Calculated properties

PbSi7C8 [F-43m] by vdW-DF2 => bulk modulus 167 GPa
Mg2WO5 [Cmcm] by SevenNet-0 (machine-learned potential) => bulk modulus 117 GPa
HfNbAl4 [F-43m] by PET-MAD-S 1.6 (machine-learned potential) => bulk modulus 132 GPa
Ga2InAsSb2 [Imm2] by PET-MAD-S 1.6 (machine-learned potential) => bulk modulus 50 GPa
molybdenum diarsenide [C2/m] by PET-OMAD-S (machine-learned potential) => bulk modulus 144 GPa
ZrNbSe4 [I-4m2] by PET-OMAD-S (machine-learned potential) => bulk modulus 56 GPa
SrCaZn2Si2 [P-3m1] by DFT (PBEsol) => bulk modulus 57 GPa
copper gallium sulfide [R-3m] by MACE-MPA-0 (machine-learned potential) => bulk modulus 71 GPa; vs experiment: CuGaS2 (I-42d): bulk modulus 96 GPa
RhAsSe [P213] by DFT (PBEsol) => bulk modulus 152 GPa
Ta4AlGe [I422] by PET-OMAD-S (machine-learned potential) => bulk modulus 184 GPa
NbRh2Cu [Fm-3m] by DFT (PBEsol) => bulk modulus 242 GPa
Sc3HfN4 [Cmmm] by DFT (PBEsol) => bulk modulus 231 GPa
NiRhSi4 [P4/mmm] by DFT (PBEsol) => bulk modulus 172 GPa
ScHgZnAl [F-43m] by DFT-LDA => bulk modulus 95 GPa
IrRuCu2Al4 [Cmm2] by DFT (PBEsol) => bulk modulus 182 GPa
Mg2Au3Sb [P-3m1] by PET-MAD-S 1.6 (machine-learned potential) => bulk modulus 74 GPa